Simulation summary

ordered ZrGe0.25Si0.75 [P21/m, No. 11] by r²SCAN, at 300 K with vibrations => V(300 K) from r2SCAN with phonon contributions 18.09 Å³/atom
Sc2Hf2N3 [C2/m, No. 12] by r²SCAN, at 300 K with vibrations => V(300 K) from r2SCAN with phonon contributions 13.34 Å³/atom
MgSb4O9 [P2/c] by r²SCAN, at 300 K with vibrations => V(300 K) from r2SCAN with phonon contributions 13.38 Å³/atom
rock-salt CaO [Fm-3m] by r²SCAN, at 300 K with vibrations => V(300 K) from r2SCAN with phonon contributions 13.97 Å³/atom [experiment: volume 13.94 Å³/atom (298 K, diffraction)]
CoNiSi4 [R-3m] by r²SCAN, at 300 K with vibrations => V(300 K) from r2SCAN with phonon contributions 12.78 Å³/atom
Cu13Al3 [P4/mmm, No. 123] by r²SCAN, at 300 K with vibrations => V(300 K) from r2SCAN with phonon contributions 12.10 Å³/atom
Sr2VO4 [I4/mmm, No. 139] by r²SCAN, at 300 K with vibrations => V(300 K) from r2SCAN with phonon contributions 13.27 Å³/atom
MgTaN2 [I41/amd, No. 141] by r²SCAN, at 300 K with vibrations => V(300 K) from r2SCAN with phonon contributions 10.29 Å³/atom
MgPd2 [Pnma, No. 62] by r²SCAN, at 300 K with vibrations => V(300 K) from r2SCAN with phonon contributions 15.50 Å³/atom
Zr3Cu4Si4 [Immm] by r²SCAN, at 300 K with vibrations => V(300 K) from r2SCAN with phonon contributions 15.02 Å³/atom
UMn [Fd-3m, No. 227] by r²SCAN, at 300 K with vibrations => V(300 K) from r2SCAN with phonon contributions 16.97 Å³/atom
C15b HfNi5 by r²SCAN, at 300 K with vibrations => V(300 K) from r2SCAN with phonon contributions 12.21 Å³/atom
double perovskite Ba2MnReO6 by r²SCAN, at 300 K with vibrations => V(300 K) from r2SCAN with phonon contributions 13.77 Å³/atom
ordered Mg2Ge0.5Si0.5 [R-3m, No. 166] by r²SCAN, at 300 K with vibrations => V(300 K) from r2SCAN with phonon contributions 21.69 Å³/atom